Computed values

Hartree-Fock predicts that substitutional Fe on the Al site in WAlO4 (C2/m) (1 in 8) has a net μ_spin per cell of 5 Bohr magnetons and a maximum local spin moment of 4.522 Bohr magnetons. PBEsol gives the BaAgSbSe3 (010) surface (P2_1/m) (4.2 Å film) a VBM depth below vacuum of 4.61 eV. r²SCAN+rVV10 gives the (110) surface of CrCu8 (I4/mmm) (10.8 Å film) an average DOS within approximately ±0.2 eV of the Fermi level of 0.353 states/eV per atom and a spin polarization P close to the Fermi level of -3.33 %. vdW-DF3-opt2 gives substitutional Ag on the Rh site in V3RhAu (I4mm) (1 in 5) (remark: doubtful: it includes the strain energy of another functional's geometry) a substitution energy E_sub of 1.15 eV. MGGAC predicts that Si substituting for In in CuInSnS4 (Imma) (1 in 4) has a calculated widest band gap in the vicinity of the Fermi level of 0.874 eV and a calculated HOMO-LUMO gap of 0.000 eV. Experiment gives undoped CuInSnS4 (alloy, Fd-3m) a band gap of 1.58 eV (80 K, photoluminescence). HSE06 gives the Sn3GeSe4 (110) surface (P2/c) (10.5 Å film) a calculated direct gap Eg,dir of 0.911 eV. r²SCAN+rVV10 predicts that Re substituting for Nb (7-fold site) in Nb5Se4 (I4/m) (1 in 15) has an average DOS within approximately ±0.4 eV of the Fermi level of 0.547 states/eV per atom. HSE06 gives SrZrSe3 (Pnma) a calculated band gap of 0.81 eV. HSE06 predicts that a neutral P vacancy in Ba3As2P (P-62m) (36-atom cell, from the pure elements) (remark: doubtful: it includes the strain energy of another functional's geometry) has an E_f of 2.37 eV. HSEsol gives the (010) surface of PtSbSe (Pmn21) (10.3 Å film) a vacuum work function of 4.47 eV. r²SCAN+SOC gives the AuAl (010) surface (Pnma) (5.3 Å film) a γ_surf of 1.22 J/m². LDA predicts that HgAl2Te2Se2 (P1) (remark: doubtful) has a harmonic mean of the directional hole effective masses of 0.790 m_0. HSE06 gives Mg2Sb3As (Cm) (remark: doubtful: it includes the strain energy of another functional's geometry) a formation energy referenced to the Cmce phases of MgSb2 and MgAs2 of 8.986 meV per atom. MACE-MPA-0 (machine-learned potential) predicts that the Sc5SiS4 (110) surface (I4/m) (17.5 Å film) has a γ_surf of 0.79 J/m². r2SCAN predicts that the neutral Ge self-interstitial in Ge3Si2 (I4_1/amd) (30-atom cell) has a maximum atomic displacement in the host lattice of 1.427 Å. LDA+U gives MnZnF4 (P2_1/c) (remark: not the ground state) a maximum local spin moment of 4.678 Bohr magnetons. HSE06 predicts that Hf2CoSb (P2_1/m) has an average DOS within approximately ±0.4 eV of the Fermi level of 0.425 states/eV per atom. r²SCAN+D4 gives substitutional Te on the Si site in Ba3SiO5 (I4/mcm) (1 in 4) a substitution energy E_sub of 7.44 eV. HSE06 gives the (001) surface of LaAl3O6 (C2/c) (8.2 Å film) a calculated band gap of 4.77 eV. MGGAC gives the Au2GaSn2 (010) surface (Cmc2_1) (6.5 Å film) (remark: doubtful: the k-mesh, or the interpolation on it, may be too coarse) a vacuum work function of 4.39 eV. TPSS predicts that substitutional Sc on the Zr site (site 1 of 2) in Zr3Ir2NiZn2Ga (Cm) (1 in 9) (remark: doubtful: it includes the strain energy of another functional's geometry) has a substitution energy E_sub of 0.02 eV. PBEsol+D3(BJ) gives substitutional Cd on the Au site in BaAuZn2Ge (I4mm) (1 in 5) an average DOS within approximately ±0.4 eV of the Fermi level of 0.389 states/eV per atom. PET-OMAD-S (machine-learned potential) predicts that RbLiCdS2 (C2/m) (remark: without LO-TO splitting) has a maximum zone-center phonon frequency (no LO-TO splitting) of 385 1/cm. PBEsol predicts that the VTaNbC3 (110) surface (I4mm) (8.7 Å film) has a vacuum work function of 3.82 eV. r²SCAN+SOC predicts that substitutional Ga on the Au site in Nb3Au2 (I4/mmm) (1 in 10) has a substitution energy E_sub of 0.01 eV. MACE-MPA-0 (machine-learned potential) gives HfZr2TiN4 (P-6m2) a Hill-averaged shear modulus GH of 145.0 GPa, a Young's modulus E in the Hill approximation of 363.2 GPa, a C11 of 459.3 GPa, a C12 of 132.1 GPa, a C13 of 126.5 GPa and a C33 of 516.9 GPa. GW (G0W0@r²SCAN) gives CsRb3Na2As2 (P3m1) a calculated band gap of 0.75 eV. PBEsol predicts that a neutral Zn vacancy in Zr3Co2Zn (P4/mmm) (24-atom cell) has an average DOS within approximately ±0.4 eV of the Fermi level of 0.991 states/eV per atom, a spin polarization P close to the Fermi level of 0.25 %, a net μ_spin per cell of 2.894 Bohr magnetons and a maximum local spin moment of 0.671 Bohr magnetons. r2SCAN predicts that a neutral In-on-Sc antisite in ScIrCoIn (F-43m) (32-atom cell, from the pure elements) has an E_f of 2.01 eV. MACE-MPA-0+D3(BJ) (machine-learned potential) predicts that Mo3WS8 (Imm2) has a formation enthalpy of -0.98 eV/atom. r2SCAN gives the IrAlO4 (100) surface (Cmmm) (6.2 Å film) (remark: doubtful) a mean nearest-neighbour distance of 1.842 Å. r²SCAN+SOC predicts that the RhSn2 (101) surface (I4/mcm) (10.6 Å film) has a vacuum work function of 4.44 eV.